DFT results

With rSCAN, we obtain for fcc palladium (uniaxial strain ε = +1.6% along [111]) an atomic volume of 15 Å^3/atom. When unstrained Pd (Fm-3m) is measured, the volume is 14.75 Å³/atom (diffraction).
With G0W0+BSE, we obtain for CsZnBiF₆ (P312, No. 149) an E_B of the lowest-lying direct exciton of 1.801 eV, an excitation energy of the lowest-lying bright excitonic state of 6.310 eV and a real part of the complex refractive index at 589 nm with excitonic effects of 1.529.
With sX-LDA, we obtain for CsKPdC₂ (P3m1, No. 156) a calculated band gap of 2.6 eV.
With OFR2, we obtain for LaScNi2Sn2 (P-3m1) (+2.25% shear strain between [11-20] and [0001]) a density of states within about 0.2 eV of the Fermi energy of 0.455 states/eV per atom, a strain energy E_s of 1.545 meV per atom and a shear stress component of 1.095 GPa.
Calculations on Sc₅GaN₆ (Cm, No. 8) with TM yield an energy relative to the composition-weighted average of GaN and ScN in their F-43m forms of 40.13 meV per atom.
With DFT-LDA, we obtain for Sc₅Nb₂O₁₂ (C2/m, No. 12) (ε_biax = -1.5% in the (100) plane) a density of states within about 0.4 eV of the Fermi energy of 0.058 states/eV per atom.
Calculations on GeBiF₅ (C2/c, No. 15) with PBEsol+D3(BJ) (remark: doubtful: it includes the strain energy of another functional's geometry) yield a formation enthalpy of -2.2 eV/atom.
Calculations on hexagonal LiZnSb (P63mc) with DFT (PBEsol) yield a lowest optical-branch frequency at the BZ center (negative for an imaginary mode) of 61.46 1/cm, an average lattice thermal conductivity at room temperature of 2.463 W/m·K, a κ_L perpendicular to c at room temperature of 2.189 W/m·K, a lattice thermal conductivity in the c direction at room temperature of 3.012 W/m·K and a mean κ_lat of the monoisotopic crystal at room temperature of 2.479 W/m·K.
Calculations on L12 CoPt₃ with hybrid DFT (HSE06) yield a magnetic moment of 0.8 μB per atom. When CoPt3 (Pm-3m) is measured, the saturation moment per atom is 0.7 μB.
Calculations on SrMgZn2F8 (Cmmm) (+1.6% biaxial strain in the (001) plane) with DFT (PBEsol) yield a calculated band gap of 4.7 eV.
With hybrid DFT (HSE06), we obtain for ordered Mg₀.₅Zn₀.₅Te (P-4m2, No. 115) (superlattice with 4/4 periodicity) a calculated band gap of 2.5 eV.
Calculations on Zn5NiO6 (C2/m) (+1.5% shear strain between [100] and [010]) with hybrid DFT (HSE06) yield a magnetic moment of 0.2 μB per atom.
With PET-OMat-S (machine-learned potential), we obtain for RuCoAl (Cmcm, No. 63) ((001) biaxial strain, ε_∥ = +1.6%, ε_⊥ = 0) a lowest optical-branch frequency at the BZ center (negative for an imaginary mode) of 30.32 1/cm.
Calculations on NaLiSrBr₄ (Cm, No. 8) with PBEsol+D3 yield a conduction-band effective mass of 0.33 mₑ.
Calculations on cubic rhenium trioxide (uniaxial strain ε = +1% along [111]) with hybrid DFT (HSE06) yield a calculated band gap of 0.0 eV. In experiments on unstrained ReO3 (Pm-3m), the band gap is 0 eV (a metal, no gap).
With DFT (r2SCAN), we obtain for ordered Hg₀.₈Zn₀.₂S (I-4m2, No. 119) (+1% [100] uniaxial strain, lateral dimensions fixed) (remark: without LO-TO splitting) a top zone-centre optical mode of 278 1/cm.
With MS0, we obtain for CuGeP₂ (I-42d, No. 122) an atomic volume of 19 Å^3/atom.
With hybrid DFT (HSE06), we obtain for ordered AlP₀.₆Sb₀.₄ (R3m, No. 160) (ε_biax = -3% in the (10-10) plane) a calculated E_g^dir of 0.881 eV, a strain energy E_s of 20.93 meV per atom and a mean in-plane stress σ_∥ (positive = tensile) of -4.830 GPa.
With PET-OMAD-S (machine-learned potential), we obtain for Sc₂RuPt (P4/mmm, No. 123) (ε_biax = +3% in the (100) plane) (remark: without LO-TO splitting) a top zone-centre optical mode of 310 1/cm.
With r2SCAN+D3(BJ)-ATM, we obtain for KAuSe₂O₈ (P-1, No. 2) (remark: doubtful: the cell's symmetry or starting geometry may have kept it from a lower structure) a ⟨ε_∞⟩ of 2.937.
With DFT (PBEsol), we obtain for Li2ZnSnTe4 (I-42m) a hole effective mass m_h* harmonically averaged over directions of 0.262 mₑ, a G_Hill of 10.93 GPa, an E_Hill of 29.18 GPa, an elastic tensor component C11 of 42.03 GPa and an elastic tensor component C12 of 29.34 GPa.
With PET-OMat-S (machine-learned potential), we obtain for BaPdAgGa (R3m) a G_Hill of 15.98 GPa, an E_Hill of 43.10 GPa, an elastic tensor component C11 of 82.67 GPa, an elastic tensor component C12 of 50.80 GPa, an elastic tensor component C13 of 27.44 GPa and an elastic tensor component C33 of 62.94 GPa.
With r2SCAN+D4, we obtain for BeHgMg₂S₄ (R3m, No. 160) a ⟨ε_∞⟩ of 4.898 and a directionally averaged long-wavelength refractive index of 2.213.
Calculations on Cu₅InSb (P4/mmm, No. 123) with PET-OMat-S (machine-learned potential) yield an atomic volume of 16 Å^3/atom.